Q: What does PET-OMAD-S (machine-learned potential) give for chalcopyrite ZnGeAs2 [I-42d] (remark: without LO-TO splitting)?
A: The ω$_{max}$(Γ) is 266 cm-1.
Experimentally, it has a highest zone-centre phonon of 276 cm⁻¹ (room-temperature micro-Raman).

Q: What does DFT (PBEsol) give for Y$_{2}$O$_{2}$S [P$\bar{3}$m1, no. 164] (on the lattice of Bi2O2S) (remark: without LO-TO splitting)?
A: The ω$_{max}$(Γ) is 423 cm-1.

Task: estimate the hybrid DFT (HSE06) result for Co$_{4}$FeRu$_{3}$ [Im$\bar{3}$m, no. 229] (remark: without LO-TO splitting).
Answer: ω$_{max}$(Γ) 290 cm-1

Task: estimate the PET-MAD-S 1.6 (machine-learned potential) result for Mg$_{4}$ScAg [P4/mmm, no. 123] (remark: without LO-TO splitting).
Answer: ω$_{max}$(Γ) 255 cm-1

Task: estimate the MACE-MPA-0 (machine-learned potential) result for ZrTa$_{2}$TiSi$_{2}$ [Cm, no. 8] (remark: without LO-TO splitting).
Answer: ω$_{max}$(Γ) 312 cm-1

Task: estimate the r²SCAN+D3(BJ)-ATM result for InGaSTe$_{2}$ [Cc, no. 9] (remark: without LO-TO splitting).
Answer: ω$_{max}$(Γ) 371 cm-1

Q: What does hybrid DFT (HSE06) give for GaVO$_{4}$ [I$\bar{4}$, no. 82] (at 4 GPa) (remark: without LO-TO splitting)?
A: The ω$_{max}$(Γ) is 965 cm-1.

Task: estimate the PET-OMAD-S (machine-learned potential) result for LiRhS$_{2}$ [P$\bar{3}$m1, no. 164] (remark: without LO-TO splitting).
Answer: ω$_{max}$(Γ) 333 cm-1

Q: What does SevenNet-0 (machine-learned potential) give for Mn$_{2}$PtGe [P4/mmm, no. 123] (-1.2% uniaxial strain along [100]) (remark: without LO-TO splitting)?
A: The ω$_{max}$(Γ) is 191 cm-1.

Task: estimate the BLYP+D3(BJ) result for SrO4Br2 [Ccce] (remark: without LO-TO splitting).
Answer: ω$_{max}$(Γ) 693 cm-1

Q: What does EAM (force field) give for L12 Ag$_{3}$Mg (remark: without LO-TO splitting)?
A: The ω$_{max}$(Γ) is 274 cm-1.

Q: What does MACE-MPA-0 (machine-learned potential) give for TcAgF$_{6}$ [R$\bar{3}$, no. 148] (remark: without LO-TO splitting)?
A: The ω$_{max}$(Γ) is 544 cm-1.